Within DFT-PBEsol, La$_2$MgSiO$_6$ [I4/m] (-1.2% (001) biaxial strain) is found to have a static k value of 23.5.

Within PET-OMat-S (machine-learned potential), the niobium molybdenum germanide NbMoGe$_2$ [P3m1] is found to have a VRH shear modulus G of 54.90 GPa, a polycrystalline Young's modulus (Hill) of 148.5 GPa, an elastic stiffness constant C$_{11}$ of 184.6 GPa, an elastic stiffness constant C$_{12}$ of 146.4 GPa, an elastic stiffness constant C$_{13}$ of 152.5 GPa and an elastic stiffness constant C$_{33}$ of 273.7 GPa.

Within r2SCAN+D4, ordered BaS$_{0.25}$Se$_{0.75}$ [R$\bar{3}$m] is found to have a theoretical lowest direct bandgap of 2.572 eV.

the beryllium zinc cadmium telluride BeZnCdTe$_3$ [Cc] was studied in DFT (LDA) (remark: doubtful: it includes the strain energy of another functional's geometry), where its formation energy referenced to the Cc phases of BeCd$_2$Te$_3$ and BeZn$_2$Te$_3$ equals 2.708 meV atom⁻¹.

Within PBEsol+D3(BJ), the potassium aluminum hydride K$_2$AlH$_5$ [P4/mmm] is found to have an enthalpy of formation of -0.29 eV per atom.

Within vdW-DF3-opt1, the lead magnesium tin sulfide Pb$_2$MgSn$_2$S$_5$ [R$\bar{3}$m] (remark: doubtful: it includes the strain energy of another functional's geometry) is found to have an enthalpy of formation of -0.78 eV per atom.

Within DFT-PBEsol, Al$_2$Be$_2$Si$_2$P$_5$N [P1] (uniaxially strained by -1.2% along [100]) is found to have a wavenumber of the lowest-lying optical phonon at the Brillouin zone centre (negative if imaginary) of 116.1 cm^-1.

Within DFT (r2SCAN), the rubidium yttrium indium sulfide RbY$_2$InS$_4$ [P$\bar{6}$m2] (+2% (11$\bar{2}$0) biaxial strain) is found to have a lattice parameter along the a axis of 4.070 Å, a c-axis length of 15.47 Å, a ρ of 3.850 g/cm3, a mean NN distance of 2.899 Å, a shortest Y–neighbor distance in the first coordination shell of 2.764 Å and a longest Y bond length in the first coordination shell of 2.794 Å.

Ruddlesden-Popper ZrBa$_2$O$_4$ [I4/mmm] (sheared by +2.25% between the [110] and [001] axes) was studied in DFT (r2SCAN), where its elastic strain energy equals 1.221 meV atom⁻¹ and its shear stress equals 1.022 GPa.

Within hybrid DFT (HSE06), ordered Mg$_{0.5}$Zn$_{0.5}$O [R$\bar{3}$m] (sheared by +5.4% between the [0001] and [11$\bar{2}$0] axes) is found to have a theoretical bandgap energy of 4.39 eV. Experimentally, Mg0.5Zn0.5O (alloy, P63mc) has a band gap of 4.5 eV (film).

Within TASK, the scandium indium aluminum nitride Sc$_3$In$_2$Al$_2$N$_7$ [R$\bar{3}$m] is found to have a theoretical bandgap energy of 1.51 eV.

BeHgZn2S4 [#160] was studied in DFT-PBEsol, where its wavenumber of the lowest-lying optical phonon at the Brillouin zone centre (negative if imaginary) equals 28.90 cm^-1.

SrGeV$_2$O$_8$ [C2/m] was studied in mBEEF, where its average volume per atom equals 14.1 Å³ per atom.

Within DFT (r2SCAN), PdAuCu [I4mm] is found to have an electronic DOS in a window of about ±0.2 eV centered on the Fermi energy of 0.313 states/eV per atom, a mean Fermi velocity ⟨v$_F$⟩ of 8.403 10⁵ m/s, a ħω_p (directional average) of 6.691 eV, a Drude plasma frequency for light polarized in the basal plane of 6.650 eV, an intraband plasma energy for polarisation parallel to the c axis of 6.774 eV and a bulk resistivity × MFP, directional mean of 10.46 10⁻¹⁶ Ω m².

the radium sulfide RaS$_2$ [C2/c] (+1.6% biaxial strain parallel to (001), zero out-of-plane strain) was studied in hybrid DFT (HSE06), where its mean NN distance equals 2.502 Å, its shortest S–neighbor distance in the first coordination shell equals 2.110 Å and its longest S bond length in the first coordination shell equals 2.110 Å.

Mg2AsPS6 [R3] was studied in HSE06+D3(BJ), where its bulk modulus B$_0$ equals 35 GPa.

Within DFT-PBEsol, BaS3 [P-421m] (+1.5% biaxial strain in the (001) plane) is found to have an average volume per atom of 24.2 Å³ per atom. Experiment gives unstrained BaS3 (P21212) a volume of 24.16 Å³/atom (diffraction).

the Ag-Cd compound Ag$_4$Cd [Immm] (keeping the Ag$_4$Zn lattice) was studied in DFT (r2SCAN) (remark: without LO-TO splitting), where its highest Γ-point phonon frequency equals 176 cm^-1.

Within DFT (LDA), the Rh-Cu-Ga compound Rh$_2$CuGa [Fm$\bar{3}$m] is found to have an average volume per atom of 12.6 Å³ per atom.

Within hybrid DFT (HSE06), Pb$_3$CrSeTe$_3$ [R3m] is found to have a net spin moment of 0.50 μB/atom.

the V-Rh compound VRh [Cmmm] was studied in SevenNet-0 (machine-learned potential), where its wavenumber of the lowest-lying optical phonon at the Brillouin zone centre (negative if imaginary) equals 61.64 cm^-1.

the gallium tin selenide GaSnSe$_3$ [P$\bar{3}$1m] (+0.75% (0001) biaxial strain) was studied in rVV10, where its average volume per atom equals 27.3 Å³ per atom.

MgHg3S2Te2 [R3m] was studied in DFT (r2SCAN), where its ρ equals 6.618 g/cm3, its mean NN distance equals 2.624 Å, its lattice parameter along the a axis equals 4.378 Å, its c-axis length equals 42.87 Å and its average distance from the Hg site to its 4 nearest neighbors equals 2.735 Å.

ordered BeCdS$_{1.5}$Se$_{0.5}$ [P3m1] was studied in DFT (r2SCAN), where its theoretical bandgap energy equals 1.57 eV.

Within DFT-PBEsol, ordered RbIn$_2$I$_{0.5}$Cl$_{0.5}$Br$_2$ [Cmmm] is found to have an average high-frequency dielectric constant of 4.964 and a direction-averaged n(0) of 2.228.

the W-Ni compound W$_2$Ni [I4/mcm] was studied in optB86b-vdW, where its theoretical bandgap energy equals 0.00 eV.

Within DFT (r2SCAN), L12 AlNi$_3$ (uniaxially strained by +2% along [001]) is found to have a ρ of 7.649 g/cm3, a mean NN distance of 2.476 Å, a shortest Ni–neighbor distance in the first coordination shell of 2.476 Å, a longest Ni bond length in the first coordination shell of 2.510 Å and a mean strain normal to the load axis of -0.713 %. When unstrained AlNi3 (Pm-3m) is measured, the density is 7.5 g/cm³.

Within DFT (r2SCAN), Fe3PdP [Pm-3m] is found to have an enthalpy of formation of 0.35 eV per atom.

Within MACE-MPA-0 (machine-learned potential), Zr$_2$CSn [R$\bar{3}$m] is found to have a VRH shear modulus G of 69.01 GPa, a polycrystalline Young's modulus (Hill) of 174.5 GPa, an elastic stiffness constant C$_{11}$ of 261.0 GPa, an elastic stiffness constant C$_{12}$ of 95.71 GPa, an elastic stiffness constant C$_{13}$ of 55.47 GPa and an elastic stiffness constant C$_{33}$ of 195.6 GPa. Experiment gives Zr2CSn (P63/mmc) a Young's modulus of 178 GPa.

Within hybrid DFT (HSE06), the nickel gold silicide Ni$_2$AuSi [P4/mmm] is found to have an enthalpy of formation of -0.11 eV per atom.

Within DFT (r2SCAN), Na2GaI3 [Immm] is found to have a hole eff. mass (directional harmonic avg.) of 0.603 m₀.

the Lu-Ag-Sn compound LuAgSn [P6$_3$mc] was studied in DFT (r2SCAN), where its intrinsic resistivity at 300 K equals 25.9 μΩ·cm.